* merenskyite (palladium ditelluride), +2% biaxial strain in the (0001) plane: RPBE average volume per atom 26.7 A^3/atom; vs experimental value: unstrained PdTe2 (P-3m1): volume = 23.90 Å³/atom (113 K, diffraction)
* CoPtNi6Si8 (Pm), at 2.5 GPa: PET-OMat-S (machine-learned potential) average volume per atom 12.3 A^3/atom
* rhombohedral AlBiFe2O6 (No. 146), +3% uniaxial strain along [0001]: RPBE calculated smallest direct gap 0.638 eV
* β-germanium nitride (No. 176): PBE ΔH_f 0.00 eV per atom; vs experimental value: Ge3N4 (phase not stated): formation enthalpy = -65.3 kJ/mol (298 K)
* monoclinic O8PbV4 (No. 12): PBE+U ΔH_f -2.30 eV per atom
* monoclinic As8B5Sc3 (No. 6): r2SCAN average volume per atom 17.7 A^3/atom
* BaMg2Al2 (Cm): revTPSS N(E) within ~0.2 eV of E_F 0.527 states/eV per atom
* tetragonal copper gallium telluride (No. 141): PBEsol ΔH_f -0.08 eV per atom; vs experimental value: CuGaTe2 (I-42d): formation enthalpy = -168.2 kJ/mol
* rhombohedral AuPd (No. 166), -1.5% biaxial strain in the (10-10) plane, other dimensions held: WC calculated band gap 0.00 eV
* wurtzite GaN (P63mc), +2.4% biaxial strain in the (10-10) plane, other dimensions held: Tersoff (force field) strain energy E_s 18.75 meV per atom, average in-plane stress (σ_xx + σ_yy)/2 (tensile > 0) 10.44 GPa
* orthorhombic MgO2Sn (No. 25), on the lattice of CdSnO2: HSE06@PBE calculated smallest direct gap 2.434 eV
* orthorhombic sulfur tetrafluoride (No. 19): PBE+D3(BJ) hole effective mass m_h* harmonically averaged over directions 3.876 m_0
* ordered Mg0.5Zn0.5Cl2, two-dimensional (2D) nanosheet: LDA EA 3.40 eV
* rhombohedral As2SeTe2 (No. 160): PET-OMAD-S+D3(BJ) (machine-learned potential) Voigt–Reuss–Hill shear modulus 23.45 GPa, Hill Young's modulus E_H 62.22 GPa, energy relative to the C2/m phase -57.09 meV per atom, Voigt-Reuss-Hill Poisson ratio ν_VRH 0.327
* monoclinic ordered Sc0.5In0.5N (No. 12), +1.5% biaxial strain in the (001) plane: MACE-MPA-0 (machine-learned potential) strain energy E_s 5.253 meV per atom, average in-plane stress (σ_xx + σ_yy)/2 (tensile > 0) 4.460 GPa
* hexagonal cobalt(II) selenide (No. 194), at 8 GPa: vdW-DF-C09 lowest zone-centre optic mode frequency (negative when imaginary) 124.2 cm^-1